Relaxed structures from a DFT study of Na on B's site in BN (P63/mmc)

They can include metastable forms and reference structures, such as a clean host or a free molecule. Learned potentials proposed many of the starting structures, and made any amorphous part.

A periodic cell (B47N48Na, charge -1, atomic moments summing to 0.8 μB), relaxed in r2SCAN+rVV10 with forces of up to 0.25 eV/Å left:
96
Lattice="3.7508 -6.4965 6.5286 -7.5016 0 6.5286 -5.001 -8.662 0" pbc="T T T"
B -1.297 -0.651 1.495
N -0.025 -1.4 1.649
N -1.259 -3.582 1.706
B -2.517 -2.862 1.75
B -0.016 -2.835 1.661
N -2.532 -1.439 1.673
B -3.776 -9.334 1.842
B -1.257 -5.025 1.763
N -3.761 -3.579 1.846
N -2.488 -5.752 1.926
B -2.483 -7.214 1.987
B -3.755 -5.028 2
N -3.648 -7.961 2.134
N -5 -5.65 2.114
B -3.768 -12.262 4.822
N -2.514 -11.537 4.785
B -8.757 -7.929 4.85
N 1.234 -5.04 4.773
N -5.011 -11.538 4.902
B -7.509 -10.092 4.922
B -5.011 -10.092 4.932
B -2.515 -10.091 4.894
N -8.763 -9.37 4.885
N -6.261 -9.37 4.939
N -1.261 -9.373 4.917
B -6.257 -7.925 4.94
N -7.514 -7.206 4.914
N -0.009 -7.205 4.915
B -7.51 -5.763 4.921
B -0.012 -5.761 4.896
B -6.265 -3.598 4.941
B -1.261 -3.597 4.942
N -5.015 -2.873 4.944
B -5.01 -1.433 4.865
N -3.761 -9.375 4.966
B -3.763 -7.926 4.97
B -1.262 -7.925 4.958
N -5.012 -7.207 5.009
N -2.507 -7.204 5.008
B -5.013 -5.767 4.98
B -2.513 -5.762 4.999
N -6.265 -5.039 4.983
N -3.762 -5.037 5.015
N -1.26 -5.04 4.959
B -3.762 -3.596 4.975
N -2.511 -2.873 4.96
Na -0.826 -13.475 6.901
N -2.597 -14.461 7.709
B -3.749 -13.757 8.006
N -6.267 -12.262 8.13
B -7.51 -11.537 8.135
B -5.009 -7.204 8.14
N -5.019 -5.757 8.131
N -2.531 -5.765 8.143
B -3.771 -5.035 8.123
B -1.273 -5.048 8.147
N -3.767 -3.59 8.133
N -3.762 -12.284 8.166
B -4.997 -11.557 8.159
N -7.508 -10.094 8.166
N -5.011 -10.104 8.175
B -6.255 -9.377 8.163
B -3.759 -9.382 8.194
N -6.252 -7.93 8.16
N -3.768 -7.934 8.156
N -1.279 -7.933 8.203
B -7.495 -7.2 8.222
B -2.52 -7.211 8.159
B -0.022 -7.21 8.181
N -7.507 -5.754 8.213
N -0.049 -5.771 8.16
B -6.266 -5.024 8.163
N -6.266 -3.581 8.175
B -5.017 -2.857 8.173
N -10.008 -10.085 8.253
N -2.518 -10.1 8.282
B -8.757 -9.366 8.251
B -1.269 -9.375 8.292
N -8.724 -7.926 8.316
B -2.51 -11.573 8.365
N -8.766 -13.703 11.147
B -7.508 -14.434 11.183
B -8.773 -12.25 11.198
N -6.266 -13.704 11.298
B -6.261 -12.257 11.325
N -7.518 -11.539 11.309
B -3.767 -7.93 11.334
N -5.014 -7.21 11.29
N -2.512 -7.207 11.29
B -5.026 -5.769 11.257
N -5.016 -11.54 11.409
B -7.515 -10.089 11.398
B -5.014 -10.095 11.418
N -6.263 -9.372 11.413
N -3.765 -9.37 11.419
B -6.263 -7.926 11.395

A periodic cell (B47N48Na, charge -1, atomic moments summing to 0.8 μB), relaxed in r2SCAN+rVV10 with forces of up to 0.30 eV/Å left:
96
Lattice="3.7508 -6.4965 6.5286 -7.5016 0 6.5286 -5.001 -8.662 0" pbc="T T T"
N -3.598 -7.981 1.211
N 0.017 -1.424 1.437
B -1.261 -0.692 1.366
N -2.463 -5.784 1.489
B -3.733 -5.079 1.46
N -2.507 -1.461 1.538
B -1.236 -5.052 1.585
N -3.738 -3.616 1.57
N -1.232 -3.603 1.589
B -2.493 -2.892 1.575
B 0.013 -2.857 1.564
Na -4.983 -7.391 2.8
N 1.247 -5.035 4.835
B -3.751 -12.257 4.864
N -5.004 -11.531 4.892
N -2.504 -11.532 4.862
B -7.509 -10.089 4.922
B -2.499 -10.095 4.911
N -8.753 -9.366 4.892
N -1.251 -9.369 4.898
B -8.759 -7.923 4.901
B -1.246 -7.927 4.92
N -0.001 -7.202 4.875
B 0.002 -5.757 4.871
N -1.253 -5.037 4.9
B -6.253 -3.591 4.903
B -3.754 -3.59 4.924
B -1.252 -3.593 4.895
N -5.002 -2.872 4.89
N -2.503 -2.87 4.903
B -5.007 -1.424 4.866
B -5.004 -10.094 4.963
N -6.253 -9.365 4.996
N -3.753 -9.366 4.991
N -7.501 -7.202 4.984
N -2.501 -7.204 5.006
B -7.505 -5.756 4.951
B -2.498 -5.758 4.973
N -6.251 -5.038 4.983
N -3.752 -5.037 4.999
B -6.265 -7.928 5.086
B -3.74 -7.931 5.094
N -5.002 -7.201 5.136
B -5.003 -5.747 5.075
N -2.621 -14.468 7.733
B -3.776 -13.746 7.933
N -1.248 -12.165 7.902
B -11.203 -9.351 7.907
B -9.957 -7.254 7.946
N -3.77 -12.282 8.017
B -2.505 -11.568 7.989
B -4.997 -11.562 8.129
N -9.963 -10.127 8.083
N -2.502 -10.107 8.113
B -8.725 -9.39 8.13
B -1.243 -9.401 8.131
N -8.679 -7.951 8.119
B 0 -7.23 8.111
N -0.043 -5.79 8.098
B -4.982 -2.889 8.15
N -6.252 -12.283 8.166
B -7.491 -11.559 8.188
N -7.478 -10.118 8.19
N -4.992 -10.114 8.182
B -6.234 -9.393 8.204
B -3.741 -9.393 8.176
N -1.25 -7.957 8.174
N -6.218 -7.947 8.217
N -3.741 -7.948 8.212
B -7.463 -7.219 8.182
B -4.981 -7.218 8.225
B -2.49 -7.231 8.203
N -7.479 -5.773 8.171
N -4.995 -5.775 8.212
N -2.51 -5.79 8.203
B -3.745 -5.059 8.211
B -1.264 -5.065 8.165
B -6.242 -5.042 8.189
N -6.24 -3.603 8.151
N -3.739 -3.621 8.193
N -8.752 -13.697 11.35
B -7.507 -14.419 11.4
N -6.249 -13.697 11.373
B -8.753 -12.26 11.383
B -6.252 -12.258 11.386
N -7.5 -11.533 11.376
N -4.998 -11.534 11.403
B -7.5 -10.092 11.392
B -5 -10.09 11.386
N -6.25 -9.368 11.377
N -3.749 -9.37 11.379
B -6.247 -7.922 11.38
B -3.752 -7.922 11.368
N -5 -7.202 11.352
N -2.502 -7.205 11.358
B -4.997 -5.755 11.392

A periodic cell (B47N48Na, charge -1, atomic moments summing to 0.8 μB), relaxed in r2SCAN+rVV10 with forces of up to 0.25 eV/Å left:
96
Lattice="3.7508 -6.4965 6.5286 -7.5016 0 6.5286 -5.001 -8.662 0" pbc="T T T"
B 0.017 -2.938 1.625
N -2.48 -1.474 1.628
N 0.029 -1.512 1.642
B -3.72 -9.435 1.661
N -3.68 -8.056 1.711
N -6.285 -8.034 1.731
B -1.265 -5.099 1.705
N -1.237 -3.654 1.658
N -3.725 -3.6 1.731
B -2.48 -2.91 1.66
B -1.209 -0.761 1.676
B -2.525 -7.265 1.781
N -2.514 -5.801 1.844
B -3.784 -5.042 2
N -4.994 -5.645 2.324
N -2.517 -11.584 4.75
B -3.774 -12.303 4.798
B -2.523 -10.133 4.83
N 1.235 -5.086 4.788
N -5.016 -11.584 4.874
B -7.517 -10.139 4.911
B -5.019 -10.137 4.886
N -8.771 -9.419 4.883
N -6.268 -9.418 4.911
N -3.768 -9.418 4.884
N -1.27 -9.416 4.85
B -8.765 -7.976 4.865
B -6.264 -7.971 4.907
B -3.776 -7.969 4.899
B -1.273 -7.97 4.886
N -7.522 -7.252 4.91
N -5.02 -7.256 4.945
N -2.519 -7.252 4.917
N -0.017 -7.251 4.875
B -7.516 -5.808 4.926
B -5.018 -5.812 4.872
B -2.521 -5.808 4.939
B -0.02 -5.808 4.868
N -1.263 -5.086 4.926
B -6.269 -3.649 4.933
B -3.766 -3.649 4.946
B -1.267 -3.644 4.914
N -5.018 -2.923 4.927
N -2.515 -2.92 4.937
B -5.017 -1.484 4.87
N -6.274 -5.085 4.967
N -3.763 -5.085 4.976
Na -1.205 -13.288 6.96
B -7.464 -11.579 8.126
N -7.474 -10.137 8.138
B -6.226 -9.411 8.143
N -6.234 -7.967 8.134
N -3.733 -7.944 8.102
N -1.224 -7.942 8.132
B -4.986 -7.241 8.103
B -2.474 -7.234 8.109
N -4.983 -5.802 8.108
N -2.47 -5.793 8.111
B -6.244 -5.094 8.123
B -3.725 -5.087 8.097
N -6.227 -3.658 8.128
N -3.714 -3.648 8.114
B -4.971 -2.938 8.122
N -6.211 -12.292 8.157
B -4.951 -11.568 8.225
N -9.961 -10.173 8.153
N -4.975 -10.12 8.174
N -2.489 -10.077 8.247
B -8.732 -9.419 8.168
B -3.727 -9.385 8.16
B -1.225 -9.385 8.216
N -8.734 -7.977 8.222
B -7.494 -7.255 8.174
B 0.035 -7.231 8.16
N -7.498 -5.812 8.167
N 0.036 -5.787 8.206
B -1.209 -5.074 8.155
B -3.685 -13.723 8.314
N -3.705 -12.267 8.369
B -2.432 -11.516 8.52
B -7.509 -14.481 11.244
N -8.768 -13.751 11.177
B -8.772 -12.294 11.177
B -5.027 -5.816 11.247
N -6.27 -13.748 11.318
B -6.266 -12.304 11.34
N -7.523 -11.583 11.29
N -5.019 -7.253 11.319
N -2.518 -7.256 11.318
N -5.024 -11.584 11.429
B -7.523 -10.133 11.365
B -5.021 -10.14 11.425
N -6.272 -9.417 11.402
N -3.771 -9.418 11.432
B -6.272 -7.974 11.383
B -3.769 -7.979 11.356

A periodic cell (B47N48Na, charge +1, net moment 3 μB), relaxed in HSE06 with forces of up to 0.13 eV/Å left:
96
Lattice="3.7508 -6.4965 6.5286 -7.5016 0 6.5286 -5.001 -8.662 0" pbc="T T T"
N -2.486 -5.771 1.424
B -3.717 -5.027 1.407
N 0 -1.458 1.401
B -1.26 -0.767 1.394
N -3.607 -8.026 1.454
B -1.236 -5.049 1.539
N -3.75 -3.594 1.541
B 0.006 -2.9 1.523
N -2.515 -1.458 1.527
N -1.246 -3.61 1.551
B -2.497 -2.893 1.55
Na -5.011 -7.198 2.983
B -3.753 -12.27 4.871
N -5.003 -11.546 4.896
N -2.502 -11.547 4.869
B -7.504 -10.107 4.943
B -2.498 -10.106 4.92
N -8.75 -9.384 4.906
N -1.251 -9.383 4.894
B -8.753 -7.943 4.925
B -1.249 -7.941 4.928
N -0.002 -7.219 4.873
B -0.002 -5.775 4.877
N -1.252 -5.052 4.909
N 1.248 -5.051 4.858
B -6.25 -3.607 4.926
B -3.752 -3.606 4.949
B -1.253 -3.608 4.905
N -5 -2.888 4.91
N -2.502 -2.886 4.913
B -5.001 -1.443 4.881
B -5.002 -10.11 4.992
N -6.251 -9.382 5.025
N -3.751 -9.382 5.015
N -7.499 -7.219 5.014
N -2.502 -7.218 5.028
B -7.503 -5.773 4.986
B -2.497 -5.772 5.006
N -6.248 -5.055 5.021
N -3.752 -5.053 5.038
B -6.264 -7.948 5.152
B -3.737 -7.948 5.152
N -5 -7.219 5.227
B -5.001 -5.76 5.16
B -3.804 -13.698 7.933
N -3.775 -12.262 7.95
N -1.258 -12.097 7.949
B -2.547 -11.515 7.941
B -11.239 -9.436 7.937
N -2.646 -14.516 7.956
B -9.952 -7.208 7.95
N -6.26 -12.271 8.149
B -5.022 -11.54 8.085
N -9.986 -10.128 8.085
N -2.516 -10.083 8.095
B -8.741 -9.392 8.125
B -1.256 -9.373 8.109
N -8.726 -7.946 8.098
B -0.013 -7.221 8.094
N -0.029 -5.776 8.073
N -6.251 -3.614 8.144
B -7.506 -11.551 8.185
N -7.5 -10.109 8.182
N -5.008 -10.103 8.164
B -6.254 -9.383 8.201
B -3.766 -9.371 8.171
N -6.25 -7.941 8.226
N -3.759 -7.935 8.223
N -1.259 -7.936 8.157
B -7.487 -7.215 8.176
B -5.005 -7.214 8.24
B -2.509 -7.214 8.202
N -7.499 -5.774 8.16
N -5.006 -5.774 8.237
N -2.512 -5.774 8.21
B -6.25 -5.053 8.195
B -3.757 -5.054 8.225
B -1.272 -5.05 8.15
N -3.751 -3.614 8.205
B -4.996 -2.904 8.155
B -7.5 -14.438 11.399
N -8.752 -13.715 11.421
N -6.248 -13.715 11.402
B -8.752 -12.269 11.397
B -6.249 -12.271 11.394
N -4.996 -11.551 11.412
N -7.5 -11.549 11.381
B -7.5 -10.106 11.384
B -5 -10.107 11.387
N -6.25 -9.385 11.373
N -3.748 -9.387 11.39
B -6.252 -7.941 11.377
B -3.751 -7.942 11.379
N -5.001 -7.219 11.378
N -2.5 -7.219 11.389
B -5.004 -5.776 11.392

A periodic cell (B47N48Na, net moment 2 μB), relaxed in HSE06 with forces of up to 0.17 eV/Å left:
96
Lattice="3.7508 -6.4965 6.5286 -7.5016 0 6.5286 -5.001 -8.662 0" pbc="T T T"
N -3.645 -8.003 1.382
B -3.743 -5.045 1.44
B -1.255 -0.734 1.416
B -2.483 -7.214 1.463
N -2.495 -5.771 1.488
N -3.752 -3.596 1.539
N -2.514 -1.451 1.525
N -0.002 -1.452 1.471
B -1.253 -5.051 1.577
N -1.25 -3.609 1.576
B -2.502 -2.888 1.551
B -0.002 -2.887 1.567
Na -5.048 -7.225 2.947
N 1.248 -5.051 4.835
B -3.75 -12.271 4.862
N -5.003 -11.547 4.903
N -2.501 -11.546 4.852
B -2.497 -10.108 4.919
N -8.751 -9.384 4.913
N -1.25 -9.383 4.894
B -8.756 -7.941 4.927
B -1.246 -7.942 4.93
N -0.001 -7.218 4.87
B 0.001 -5.774 4.873
N -1.252 -5.052 4.914
B -6.251 -3.606 4.933
B -1.252 -3.608 4.913
N -5 -2.888 4.918
N -2.502 -2.886 4.925
B -5.003 -1.442 4.882
B -7.506 -10.106 4.952
B -5.001 -10.11 4.994
N -6.251 -9.382 5.035
N -3.751 -9.383 5.019
N -7.5 -7.219 5.024
N -2.5 -7.219 5.031
B -7.505 -5.772 4.991
B -2.496 -5.773 5.006
N -6.249 -5.053 5.03
N -3.75 -5.053 5.043
B -3.752 -3.606 4.957
B -6.264 -7.947 5.147
B -3.737 -7.948 5.139
B -5 -5.76 5.149
N -5 -7.218 5.212
N -2.61 -14.493 7.846
N -1.255 -12.154 7.885
B -3.773 -13.708 7.954
N -3.763 -12.265 8.014
B -2.516 -11.537 7.976
B -11.248 -9.404 7.978
B -5.006 -11.548 8.123
N -9.987 -10.12 8.095
N -2.511 -10.088 8.099
B -8.745 -9.389 8.132
B -1.254 -9.38 8.107
N -8.733 -7.947 8.11
B -0.006 -7.218 8.091
N -0.023 -5.777 8.072
B -1.261 -5.052 8.147
N -6.255 -12.271 8.159
B -7.504 -11.553 8.185
N -7.496 -10.111 8.185
N -5.003 -10.105 8.179
B -6.251 -9.384 8.202
B -3.757 -9.377 8.172
N -6.25 -7.94 8.216
N -3.755 -7.935 8.214
N -1.256 -7.938 8.153
B -7.497 -7.216 8.175
B -5.003 -7.214 8.229
B -2.502 -7.218 8.194
N -7.504 -5.772 8.171
N -5.006 -5.772 8.22
N -2.508 -5.776 8.197
B -6.256 -5.051 8.195
B -3.754 -5.053 8.213
N -6.255 -3.611 8.158
N -3.752 -3.613 8.192
B -5.001 -2.894 8.154
N -8.751 -13.714 11.334
B -7.504 -14.435 11.37
N -6.247 -13.715 11.387
B -8.751 -12.274 11.367
B -6.251 -12.272 11.388
N -4.997 -11.55 11.42
N -7.499 -11.549 11.364
B -7.5 -10.107 11.383
B -4.999 -10.106 11.393
N -6.249 -9.385 11.373
N -3.748 -9.386 11.396
B -6.249 -7.94 11.372
B -3.75 -7.94 11.369
N -5 -7.219 11.353
N -2.499 -7.219 11.37
B -4.999 -5.772 11.36

A periodic cell (B47N48Na, charge -1, net moment 1 μB), relaxed in HSE06:
96
Lattice="3.7508 -6.4965 6.5286 -7.5016 0 6.5286 -5.001 -8.662 0" pbc="T T T"
B -1.324 -0.739 1.12
B -3.753 -9.335 1.43
N -0.025 -1.405 1.354
N -3.648 -7.935 1.504
N -4.961 -5.699 1.548
B 0.003 -2.846 1.538
N -2.518 -1.448 1.536
B -2.471 -7.197 1.581
N -2.46 -5.749 1.619
B -3.729 -5.048 1.6
B -1.227 -5.03 1.639
N -3.739 -3.594 1.649
N -1.235 -3.584 1.604
B -2.497 -2.879 1.618
Na -5.468 -7.529 2.704
B -3.746 -12.278 4.938
N -5.001 -11.539 4.864
N -2.493 -11.545 4.946
B -7.506 -10.102 4.908
B -4.994 -10.107 4.925
B -2.487 -10.112 4.923
N -8.749 -9.379 4.907
N -3.745 -9.38 4.944
N -1.242 -9.381 4.898
B -8.758 -7.936 4.921
B -1.233 -7.936 4.921
N 0.009 -7.214 4.931
B -7.499 -5.768 4.931
B -2.491 -5.769 4.922
B 0.017 -5.76 4.934
N -6.245 -5.052 4.935
N -3.746 -5.048 4.943
N -1.25 -5.045 4.873
B -6.249 -3.603 4.884
B -3.751 -3.602 4.897
B -1.247 -3.603 4.868
N -4.998 -2.883 4.889
N -2.501 -2.88 4.88
B -5.008 -1.434 4.906
N -6.248 -9.376 4.952
B -3.732 -7.942 4.998
N -7.494 -7.216 4.962
N -4.996 -7.216 5.032
N -2.493 -7.214 4.958
B -4.994 -5.76 4.99
N 1.239 -5.035 5.026
B -6.256 -7.941 5.058
B 2.497 -5.774 5.517
N -2.728 -14.559 7.15
B -3.818 -13.768 7.652
N -3.748 -12.313 7.885
B -2.476 -11.584 7.982
N -6.246 -12.272 8.135
B -4.981 -11.571 8.063
N -9.994 -10.089 8.081
N -4.989 -10.12 8.144
N -2.499 -10.117 8.108
B -8.741 -9.368 8.139
B -0.019 -7.229 8.099
N -0.032 -5.787 8.065
B -4.993 -2.864 8.143
B -7.493 -11.544 8.172
N -7.49 -10.101 8.167
B -6.236 -9.387 8.184
B -3.74 -9.393 8.156
B -1.249 -9.395 8.167
N -8.711 -7.927 8.155
N -6.229 -7.939 8.203
N -3.748 -7.944 8.214
N -1.262 -7.947 8.199
B -7.474 -7.207 8.195
B -4.988 -7.208 8.229
B -2.503 -7.219 8.224
N -7.479 -5.759 8.194
N -4.996 -5.761 8.222
N -2.507 -5.773 8.235
B -1.26 -5.054 8.167
B -6.241 -5.028 8.205
B -3.749 -5.043 8.231
N -6.246 -3.58 8.15
N -3.745 -3.598 8.191
N -6.243 -13.71 11.431
B -6.248 -12.27 11.418
N -7.492 -11.548 11.41
N -4.991 -11.549 11.4
B -7.492 -10.109 11.394
B -4.995 -10.103 11.379
N -6.244 -9.385 11.37
N -3.743 -9.388 11.378
B -7.514 -14.421 11.528
B -8.742 -12.29 11.519
B -6.227 -7.934 11.452
B -3.758 -7.934 11.463
N -2.497 -7.214 11.474
N -8.735 -13.705 11.637
N -4.991 -7.233 11.556

A periodic cell (B47N48Na, charge -2), relaxed in HSE06:
96
Lattice="3.7508 -6.4965 6.5286 -7.5016 0 6.5286 -5.001 -8.662 0" pbc="T T T"
Na -4.604 -6.984 0.776
N -6.322 -7.977 1.543
B -1.281 -5.066 1.743
N -3.757 -3.601 1.699
N -1.26 -3.618 1.684
B -2.512 -2.886 1.674
B -0.008 -2.873 1.692
N -2.522 -1.463 1.665
B -1.273 -0.683 1.685
N 0.01 -1.437 1.804
B -3.708 -9.413 2.019
N -2.526 -5.79 1.982
B -2.447 -7.274 2.128
B -3.777 -4.984 2.136
N -3.537 -8.089 2.554
N -5.029 -5.52 2.563
B -3.768 -7.96 4.197
B -5.028 -5.782 4.198
N -5.025 -7.234 4.547
N -3.759 -9.411 4.71
B -6.218 -7.925 4.743
N -2.493 -7.211 4.686
N -3.741 -5.052 4.692
N -6.28 -5.046 4.714
B -4.996 -10.106 4.841
B -2.524 -10.098 4.814
N -1.257 -9.383 4.823
B -1.276 -7.925 4.821
B -7.497 -5.772 4.83
B -2.514 -5.783 4.796
B -6.259 -3.629 4.821
B -3.746 -3.637 4.827
N -5.003 -2.894 4.827
B -3.756 -12.275 4.918
N -4.998 -11.56 4.949
N -2.501 -11.556 4.886
B -7.488 -10.109 4.903
N -8.751 -9.387 4.894
N -6.251 -9.39 4.861
B -8.736 -7.941 4.885
N -7.507 -7.217 4.852
N -0.003 -7.218 4.92
B -0.007 -5.776 4.939
N 1.251 -5.057 4.912
N -2.499 -2.893 4.934
B -4.992 -1.457 4.867
N -1.249 -5.056 4.954
B -1.25 -3.616 4.954
N -6.258 -7.947 8.048
N -3.766 -7.94 8.033
B -5.013 -7.223 8.021
B -3.77 -5.065 8.049
N -6.253 -12.279 8.136
B -7.501 -11.563 8.085
N -7.5 -10.119 8.092
N -5.008 -10.112 8.117
B -6.253 -9.393 8.073
B -3.762 -9.382 8.077
N -1.266 -7.942 8.094
B -7.506 -7.226 8.113
B -2.514 -7.226 8.054
N -5.024 -5.78 8.053
N -2.525 -5.783 8.08
B -6.273 -5.056 8.101
B -1.268 -5.065 8.14
N -6.262 -3.616 8.147
N -3.755 -3.624 8.068
B -5.005 -2.902 8.107
B -3.734 -13.751 8.219
B -4.985 -11.562 8.191
N -9.99 -10.133 8.184
N -2.519 -10.089 8.17
B -8.748 -9.4 8.167
B -1.263 -9.379 8.17
N -8.737 -7.952 8.211
B -0.009 -7.219 8.155
N -7.523 -5.782 8.153
N -0.038 -5.779 8.2
N -3.742 -12.266 8.341
B -2.505 -11.499 8.549
B -7.494 -14.447 11.365
N -8.75 -13.717 11.398
N -6.256 -13.715 11.422
B -8.761 -12.263 11.376
B -6.253 -12.267 11.429
N -7.51 -11.548 11.419
B -7.516 -10.094 11.414
B -5.008 -10.105 11.449
N -6.259 -9.381 11.442
N -3.759 -9.381 11.439
B -6.262 -7.936 11.446
B -3.754 -7.944 11.418
N -5.003 -7.221 11.418
N -2.5 -7.221 11.387
B -5.012 -5.782 11.428
N -5.014 -11.546 11.452

A periodic cell (B47N48Na, charge -1, net moment 1 μB), relaxed in HSE06:
96
Lattice="3.7508 -6.4965 6.5286 -7.5016 0 6.5286 -5.001 -8.662 0" pbc="T T T"
Na -4.652 -7.014 0.696
N -6.381 -8.011 1.747
B -1.284 -5.077 1.729
N -3.754 -3.596 1.719
N -1.26 -3.627 1.689
B -2.504 -2.895 1.68
B -0.003 -2.902 1.711
N -2.504 -1.454 1.674
B -1.237 -0.756 1.82
N -2.536 -5.797 1.942
N 0.02 -1.462 1.864
B -3.695 -9.42 2.027
B -2.467 -7.273 2.088
B -3.78 -5.001 2.097
N -3.592 -8.075 2.487
N -5.039 -5.572 2.49
B -3.769 -7.96 4.216
B -5.027 -5.782 4.218
N -5.025 -7.233 4.545
N -3.757 -9.409 4.697
N -2.493 -7.213 4.654
N -6.276 -5.044 4.699
N -3.743 -5.05 4.659
B -4.993 -10.107 4.845
B -2.52 -10.098 4.803
N -1.255 -9.384 4.813
B -6.22 -7.924 4.765
B -1.274 -7.927 4.801
B -7.496 -5.769 4.833
B -2.514 -5.782 4.765
B -6.257 -3.625 4.814
B -3.747 -3.634 4.814
N -5.002 -2.892 4.822
B -3.755 -12.274 4.908
N -4.997 -11.559 4.947
N -2.5 -11.555 4.875
B -7.489 -10.109 4.914
N -8.75 -9.386 4.901
N -6.248 -9.388 4.87
B -8.738 -7.941 4.894
N -7.506 -7.216 4.859
N -0.004 -7.218 4.906
B -0.009 -5.777 4.921
N -1.25 -5.057 4.932
N 1.252 -5.057 4.908
B -1.251 -3.616 4.944
N -2.498 -2.892 4.927
B -4.992 -1.456 4.868
N -3.759 -7.931 8.036
B -5.011 -7.219 8.024
N -5.017 -5.779 8.05
B -3.765 -5.063 8.041
N -6.254 -12.27 8.131
B -7.506 -11.556 8.084
N -7.502 -10.115 8.096
N -5.007 -10.1 8.118
B -6.256 -9.385 8.076
B -3.76 -9.369 8.09
N -6.258 -7.944 8.054
N -1.25 -7.93 8.096
B -7.508 -7.228 8.123
B -2.506 -7.218 8.05
N -7.525 -5.785 8.149
N -2.512 -5.777 8.062
B -6.271 -5.065 8.097
B -1.266 -5.049 8.12
N -6.26 -3.625 8.146
N -3.754 -3.624 8.064
B -5.004 -2.908 8.114
B -5.002 -11.539 8.203
N -9.991 -10.14 8.2
N -2.515 -10.075 8.189
B -8.75 -9.399 8.178
B -1.256 -9.371 8.182
N -8.743 -7.954 8.227
B 0.001 -7.212 8.158
N -0.018 -5.765 8.193
B -3.777 -13.681 8.342
N -3.751 -12.239 8.385
B -2.5 -11.478 8.552
B -7.49 -14.447 11.348
N -8.75 -13.717 11.376
N -6.255 -13.714 11.413
B -8.759 -12.261 11.355
B -6.25 -12.266 11.422
N -7.508 -11.549 11.406
B -7.514 -10.095 11.404
B -5.007 -10.103 11.445
N -6.258 -9.38 11.439
N -3.758 -9.381 11.435
B -6.262 -7.937 11.435
B -3.752 -7.945 11.409
N -5.002 -7.219 11.415
N -2.499 -7.221 11.381
B -5.012 -5.782 11.393
N -5.01 -11.545 11.451

A periodic cell (B47N48Na, charge +2), relaxed in HSE06 with forces of up to 0.12 eV/Å left:
96
Lattice="3.7508 -6.4965 6.5286 -7.5016 0 6.5286 -5.001 -8.662 0" pbc="T T T"
N -3.637 -8.025 1.732
N -5.013 -5.627 1.736
B -1.235 -5.057 1.728
N -1.245 -3.619 1.712
B -2.482 -2.896 1.732
B 0.007 -2.912 1.725
B -3.755 -9.432 1.848
N -6.356 -8.004 1.796
B -2.478 -7.201 1.838
N -2.488 -5.772 1.844
N -3.748 -3.598 1.771
N -2.501 -1.447 1.77
B -3.72 -5.047 1.859
N 0.005 -1.475 1.858
B -1.227 -0.755 1.873
N -2.497 -11.551 4.746
N 1.253 -5.054 4.739
B -3.752 -12.27 4.789
B -4.999 -1.444 4.848
N -4.996 -11.552 4.902
B -7.501 -10.107 4.939
B -4.999 -10.108 4.933
B -2.5 -10.106 4.856
N -8.753 -9.383 4.892
N -3.748 -9.387 4.922
N -1.249 -9.385 4.871
B -8.75 -7.942 4.861
B -3.753 -7.941 4.949
B -1.249 -7.94 4.902
N -7.505 -7.218 4.923
N -2.499 -7.219 4.934
N 0.002 -7.218 4.865
B -7.505 -5.774 4.917
B -2.498 -5.774 4.943
B 0 -5.776 4.851
N -6.253 -5.052 4.935
N -3.75 -5.053 4.945
N -1.246 -5.054 4.923
B -6.253 -3.608 4.906
B -3.75 -3.609 4.941
B -1.248 -3.61 4.931
N -5.002 -2.885 4.908
N -2.499 -2.888 4.948
N -6.25 -9.385 4.95
B -6.251 -7.94 4.952
N -5.001 -7.22 4.969
B -5.001 -5.778 4.953
Na -1.263 -13.718 6.719
N -6.258 -12.267 8.148
B -7.507 -11.546 8.118
N -7.507 -10.103 8.145
B -6.257 -9.378 8.138
N -6.253 -7.94 8.124
N -3.75 -7.936 8.104
B -5.002 -7.219 8.091
B -2.5 -7.215 8.126
N -4.999 -5.777 8.08
N -2.498 -5.775 8.1
B -6.246 -5.061 8.121
B -3.75 -5.054 8.075
N -3.752 -3.61 8.087
B -5.002 -2.906 8.139
B -5.023 -11.533 8.222
N -9.994 -10.121 8.25
N -5.006 -10.098 8.158
B -8.747 -9.387 8.207
B -3.766 -9.372 8.164
N -1.245 -7.937 8.189
B -7.493 -7.214 8.172
B 0.002 -7.215 8.238
N -7.499 -5.777 8.173
N -0.002 -5.772 8.243
B -1.255 -5.044 8.15
N -6.25 -3.619 8.152
N -2.507 -10.086 8.275
B -1.25 -9.374 8.25
N -8.745 -7.945 8.253
B -3.769 -13.68 8.369
N -3.776 -12.252 8.367
B -2.543 -11.529 8.378
N -8.752 -13.714 11.023
B -7.489 -14.444 11.122
B -8.752 -12.257 11.126
B -5.014 -5.782 11.117
N -5 -7.216 11.247
N -6.253 -13.716 11.27
B -6.249 -12.269 11.304
N -7.503 -11.55 11.261
B -6.253 -7.94 11.35
B -3.752 -7.944 11.288
N -2.5 -7.217 11.254
N -5.005 -11.549 11.405
B -7.501 -10.103 11.357
B -5.001 -10.105 11.397
N -6.251 -9.383 11.386
N -3.752 -9.38 11.392
